r²SCAN+rVV10 run on MgSnGe₂O₄ (I4mm, #107) finished: volume = 15 Å³/atom
r2SCAN meta-GGA run on CuAgHgSnS₄ (I4̄, #82), (001) in-plane biaxial strain of +0.75% finished: volume = 23 Å³/atom
GGA-PBEsol run on Ti₃Zn₂Al (P4/mmm, #123) finished: volume = 15 Å³/atom
rVV10 run on ordered VI₀.₇₅Br₁.₂₅ (Cm, #8) (remark: not the ground state) finished: volume = 28 Å³/atom
GGA-PBEsol run on lead antimonate (C2/m, #12) finished: volume = 18 Å³/atom; vs observed: Pb2Sb2O7 (Fd-3m): volume 12.78 Å³/atom (diffraction)
PET-OMat-S (machine-learned potential) run on CaNiCu₂ (R3m, #160) finished: volume = 18 Å³/atom
r2SCAN meta-GGA run on BaAg₂Si₂ (I4/mmm, #139) finished: volume = 22 Å³/atom
r2SCAN meta-GGA run on CsIF₂ (P6₃/mmc, #194) finished: volume = 33 Å³/atom